DFT results

Formula & Symmetry & System & observed & Functional & Remark & Result \\
\hline
SnSiC$_2$ & #156 & - & - & HSE06 hybrid DFT & - & theoretical largest energy gap near the Fermi level 1.855 eV; theoretical HOMO-LUMO gap 1.855 eV \\
BiSbSe$_2$Te & - & atomically thin sheet & - & HSE06+D3(BJ) & - & theoretical largest energy gap near the Fermi level 1.243 eV; theoretical HOMO-LUMO gap 1.243 eV \\
wurtzite CdS & P63mc & Mg substituting for Cd, 1 in 18 & undoped CdS (P63mc): band gap = 2.45 eV (298 K) & DFT (PBEsol) & - & theoretical largest energy gap near the Fermi level 1.200 eV; theoretical HOMO-LUMO gap 1.200 eV \\
lithium hydride & #166 & Mg replacing Li, doped at 1 in 27, biaxially strained by -2.4% in the (111) plane & - & DFT (PBEsol) & - & theoretical largest energy gap near the Fermi level 2.730 eV; theoretical HOMO-LUMO gap 0.000 eV \\
Sc$_2$GaN$_3$ & #164 & neutral missing Ga atom, 24-atom simulation cell & - & RPBE & - & theoretical largest energy gap near the Fermi level 1.097 eV; theoretical HOMO-LUMO gap 0.000 eV \\
WSeTe & #186 & Mo replacing W, doped at 1 in 8, biaxially strained by -1.5% in the (0001) plane & - & HSE06 hybrid DFT & - & theoretical largest energy gap near the Fermi level 1.134 eV; theoretical HOMO-LUMO gap 1.134 eV \\
ScCu$_2$InO$_4$ & #12 & N replacing O (site 1 of 2), 1 in every 16, with -0.75% equibiaxial strain parallel to (001) in the ordered crystal's frame & - & HSE06 hybrid DFT & - & theoretical largest energy gap near the Fermi level 1.794 eV; theoretical HOMO-LUMO gap 0.345 eV; cell spin magnetic moment 1 μ_B; highest spin moment of any atom 0.421 μ_B \\
W2S3Se & P3m1 & - & - & HSE06@PBE & - & theoretical largest energy gap near the Fermi level 1.316 eV; theoretical HOMO-LUMO gap 1.316 eV \\
WMoSe4 & P-6m2 & neutral Li interstitial, 24-atom cell & Mo0.5W0.5Se2 (monolayer, P63/mmc): optical gap = 1.63 eV (monolayer, 12 K, photoluminescence) & DFT (PBE) & - & theoretical largest energy gap near the Fermi level 0.832 eV; theoretical HOMO-LUMO gap 0.000 eV \\
MgZnO$_2$ & #156 & Mn replacing Zn (site 3 of 3), doped with 11.1% manganese & MgZnO2 (alloy, P63mc): band gap = 4.5 eV (film) & HSE06 hybrid DFT & doubtful & theoretical largest energy gap near the Fermi level 2.204 eV \\
GaAlS$_3$ & #2 & Se replacing S (next to 3 Al and 1 Ga), on 1 of 18 sublattice sites & - & DFT (PBE) & doubtful: the cells may differ in a second way, such as a distortion that only some of them made, so their differences needn't come from the stated change & theoretical largest energy gap near the Fermi level 1.573 eV; theoretical HOMO-LUMO gap 1.573 eV \\
NaLiAsPN$_4$ & #82 & neutral O at an interstitial site, 32-atom simulation cell & - & HSE06@PBE & - & theoretical largest energy gap near the Fermi level 4.349 eV; theoretical HOMO-LUMO gap 4.349 eV \\
alumina & #148 & P replacing O, on 1 of 24 sublattice sites & undoped Al2O3 (hR10, R-3c): band gap = 8.7 eV (ceramic, >99% purity) & PBE0@PBE & - & theoretical largest energy gap near the Fermi level 2.846 eV; theoretical HOMO-LUMO gap 2.728 eV; cell spin magnetic moment 1 μ_B; highest spin moment of any atom 0.277 μ_B \\
Na6MgO4 & P63mc & neutral Na interstitial, 44-atom cell & - & r2SCAN meta-GGA & - & theoretical largest energy gap near the Fermi level 2.737 eV; theoretical HOMO-LUMO gap 0.000 eV \\
Sb$_4$SSe$_5$ & - & atomically thin sheet & - & HSE06 hybrid DFT & - & theoretical largest energy gap near the Fermi level 0.912 eV; theoretical HOMO-LUMO gap 0.912 eV \\
Mg$_3$HgO$_4$ & #65 & neutral antisite Hg on the Mg sublattice (site 1 of 2), 32-atom simulation cell & - & HSEsol & - & theoretical largest energy gap near the Fermi level 1.679 eV; theoretical HOMO-LUMO gap 1.679 eV \\